Task: estimate the HSE06@PBE result for ZrWN2O2 in C2/m.
Answer: theoretical electronic band gap 2.4 eV

Q: What does GGA-PBE give for a (010)-oriented beta-NaFeO2-type LiInSe2 surface (film thickness 4.3 Å)?
A: The theoretical electronic band gap is 2.2 eV.
Experiment gives bulk LiInSe2 (Pna21) a band gap of 2.85 eV.

Q: What does GGA-PBEsol give for a (001)-oriented Ti2VN3 surface in I4/mmm (film thickness 18.8 Å)?
A: The theoretical electronic band gap is 0.0 eV.

Task: estimate the r²SCAN+D3(BJ)-ATM result for the (010) surface of W2MoN3 in Cm (5.7 Å film).
Answer: theoretical electronic band gap 0.0 eV

Task: estimate the r²SCAN result for body-centered tetragonal ZnO.
Answer: theoretical electronic band gap 1.2 eV
Measurements on ZnO (phase not stated) find a band gap of 3.4 eV (intrinsic, undoped).

Task: estimate the GW (G0W0 from PBE) result for CaMgF4 in P4/mmm.
Answer: theoretical electronic band gap 9.7 eV

Task: estimate the HSE result for a (11-20)-oriented InBNP surface in R3m (film thickness 8.5 Å).
Answer: theoretical electronic band gap 0.9 eV

Task: estimate the HSE06@PBE result for ordered Zn0.75Cd0.25Cl2 in R-3m.
Answer: theoretical electronic band gap 5.4 eV

Q: What does PBE+D3(BJ) give for a 2D slab of In4Ga2Se5S in Cm (2L)?
A: The theoretical electronic band gap is 1.2 eV.

Task: estimate the DFT-LDA result for a 2D slab of 3R-WS2 (2L).
Answer: theoretical electronic band gap 1.3 eV
As measured, WS2 (R3m) has an optical gap of 2.12 eV (nanostructure, 1 layer, 12 K, reflection contrast).

Q: What does GGA-PBE give for a (110)-oriented rock salt RbBr surface in Fm-3m (film thickness 9.9 Å)?
A: The theoretical electronic band gap is 3.7 eV.
When bulk RbBr (rocksalt, Fm-3m) is measured, the band gap is 7.4 eV.

Q: What does RPBE give for a (100)-oriented LaCuOSe surface in P4/nmm (film thickness 8.0 Å)?
A: The theoretical electronic band gap is 1.6 eV.
Experiment gives bulk LaCuOSe (ZrCuSiAs type, P4/nmm) a band gap of 2.8 eV.

Q: What does PBEsol+D3(BJ) give for a 2D slab of ordered Sn0.5Ge0.5Se2 in C2/m (2L) (remark: doubtful: the gap is so narrow that the bands may be crossed or inverted)?
A: The theoretical electronic band gap is 0.0 eV.

Q: What does HSE06@PBE give for Ge3HfSi2N8 in C2?
A: The theoretical electronic band gap is 3.3 eV.

Q: What does r²SCAN give for the (010) surface of Ti2CN in Pmmn (4.2 Å film)?
A: The theoretical electronic band gap is 0.0 eV.

Q: What does HSE give for the (11-20) surface of GaAl2P3 in P3m1 (5.8 Å film)?
A: The theoretical electronic band gap is 1.1 eV.

Task: estimate the HSEsol result for a (100)-oriented ordered Sc0.6In0.4N surface in C2/m (film thickness 4.6 Å).
Answer: theoretical electronic band gap 0.0 eV

Task: estimate the HSE result for zinc blende SiC.
Answer: theoretical electronic band gap 2.4 eV
When it is measured, the band gap is 2.39 eV (cubic, 300 K).

Task: estimate the GGA-PBEsol result for a (100)-oriented Ca4AsSbO surface in I4mm (film thickness 4.6 Å).
Answer: theoretical electronic band gap 1.0 eV

Q: What does DFT-LDA give for a 2D slab of β-GaSe (3L)?
A: The theoretical electronic band gap is 1.1 eV.
As measured, GaSe (P63/mmc) has a band gap of 2.3 eV (film, 3 layers, 77 K, scanning tunnelling spectroscopy).

Q: What does HSE06@PBE give for beta-quartz SiO2?
A: The theoretical electronic band gap is 7.4 eV.
In experiments on SiO2 (hexagonal, P3121), the band gap is 8.9 eV (direct).

Task: estimate the PBE+D3(BJ) result for a 2D slab of Zr2S2SeTe in Pm (2L).
Answer: theoretical electronic band gap 0.0 eV

Task: estimate the PBEsol0 result for InScAl2O6 in P2_1/c.
Answer: theoretical electronic band gap 4.1 eV

Task: estimate the optB88-vdW result for a (010)-oriented Zn3S2Se surface in Imm2 (film thickness 11.6 Å).
Answer: theoretical electronic band gap 1.9 eV

Q: What does r²SCAN give for the (010) surface of Ti2HfCN2 in Imm2 (8.7 Å film)?
A: The theoretical electronic band gap is 0.0 eV.

Q: What does GGA-PBEsol give for a (010)-oriented TaNbAsP surface in Imm2 (film thickness 5.1 Å)?
A: The theoretical electronic band gap is 0.0 eV.

Task: estimate the r²SCAN result for the (100) surface of CoPdSi2 in P21 (4.6 Å film).
Answer: theoretical electronic band gap 0.0 eV

Q: What does GGA-PBEsol give for a (11-20)-oriented InAlPSb surface in P3m1 (film thickness 6.4 Å)?
A: The theoretical electronic band gap is 0.7 eV.

Task: estimate the HSE result for AlGa5As6 in P31m.
Answer: theoretical electronic band gap 1.3 eV

Q: What does GGA-PBE give for InGaS3 in R3c (remark: doubtful: the gap is so narrow that the bands may be crossed or inverted)?
A: The theoretical electronic band gap is 0.1 eV.
As measured, InGaS3 (P61) has a band gap of 2.73 eV (imaging spectroscopic ellipsometry).

Task: estimate the HSE06@PBE result for the (11-20) surface of BaCa2Sb2 in P-3m1 (10.2 Å film).
Answer: theoretical electronic band gap 1.9 eV

Task: estimate the PW91 result for a 2D slab of SnCrTe3 (remark: doubtful: the gap is so narrow that the bands may be crossed or inverted).
Answer: theoretical electronic band gap 0.1 eV